compound, space group, case, functional, result, expt.
PtNiSi, No. 216, -, r²SCAN, mean density of states in a window of roughly ±0.2 eV centred on EF 0.498 states/eV per atom; average vF 5.768 10⁵ m/s, -
SiO2, No. 70, -0.5% equibiaxial strain in (001), BKS (force field), energy relative to the unstrained structure 0.306 meV/atom; average in-plane stress (tensile positive) -0.708 GPa, -
InS, -, two-dimensional structure, MACE-MPA-0 (machine-learned potential), in-plane ⟨Y2D⟩ 59.00 N/m, -
YHfCo11, No. 44, -, GGA-PBEsol, cell parameter a 4.637 Å; lattice parameter b 8.315 Å; cell parameter along the c axis 8.259 Å; density 9.549 g/cm^3; mean nearest-neighbour distance 2.376 Å; minimum first-shell coordination distance d_min of Y 2.745 Å, -
body-centered cubic Au, -, -, SCAN, cell volume per atom 17.1 Å3/atom, "Au (Fm-3m): volume = 16.88 Å³/atom (293 K, diffraction)"
In3GaSe3S, -, "sheet, +1.2% biaxial strain in its plane", revPBE+D3(BJ), calculated Eg 1.70 eV, -
CrMnP2O8, No. 11, -, PBE+U, cell volume per atom 11.6 Å3/atom, -
Co2Pt3Si10, No. 139, +2.4% equibiaxial strain in (001), SevenNet-l3i5 (machine-learned potential), energy relative to the unstrained structure 5.234 meV/atom; average in-plane stress (tensile positive) 2.261 GPa, -
ordered Ta0.5Nb0.5N, No. 12, +3% equibiaxial strain in (001), GGA-PBEsol, longest N bond length in the first coordination shell 2.269 Å; ε⊥ (normal to the (001) plane) -1.848 %, -
Co5Cu3, No. 187, -1.2% equibiaxial strain in (0001), EAM (force field), cell volume per atom 11.2 Å3/atom, -
TiSiC2, P63mc, -, GGA-PBEsol, density 3.591 g/cm^3; mean nearest-neighbour distance 1.913 Å; cell parameter a 3.221 Å; cell parameter along the c axis 10.29 Å; average distance from the Ti site to its 4 nearest neighbors 2.002 Å, -
Ta5NbN6, No. 8, -, GGA-PBE, heat of formation -1.18 eV atom⁻¹, -
ordered TiS1.5Se0.5, No. 156, +0.75% equibiaxial strain in (0001), rev-vdW-DF2, cell volume per atom 19.6 Å3/atom, -
GaSc2BN4, No. 6, -, r²SCAN, calculated Eg^dir 2.240 eV, -
BAlN2, No. 156, -, PBE0, calculated Eg^dir 7.501 eV, -
CuZn3O4, No. 12, -1.5% equibiaxial strain in (001), r²SCAN, net magnetization 0.12 μ_B/atom, -
SnSiO4, P21/c, -1.2% biaxial strain in the (001) plane, GLLB-SC, calculated Eg^dir 4.651 eV, -
HfSn3O8, No. 21, -, mBJ, calculated Eg^dir 4.429 eV, -
AlB2P3, No. 63, -, LDA, calculated Eg 0.46 eV, -
Be12Pt, No. 139, -, r²SCAN, mean density of states in a window of roughly ±0.4 eV centred on EF 0.139 states/eV per atom, -
ε-FeSi, P213, +2% biaxial strain in the (111) plane, PBE0, calculated Eg^dir 2.268 eV, "unstrained FeSi (cubic FeSi (B20), P213): smallest direct gap = 0.07 eV (single crystal, 7 K, spectroscopic ellipsometry)"
cadmoindite (CdIn2S4), -, -, GGA-PBE, me* 0.11 m_e, electron mass = 0.17 m_e (Faraday effect)
θ-Al2O3, C2/m, -1.6% biaxial strain in the (001) plane, rigid-ion Morse (force field), energy relative to the unstrained structure 4.201 meV/atom; average in-plane stress (tensile positive) -4.428 GPa, -
AlBNSb, No. 187, -, vdW-DF-cx, lowest zone-center optical phonon frequency (negative if imaginary) -279.5 cm⁻¹, -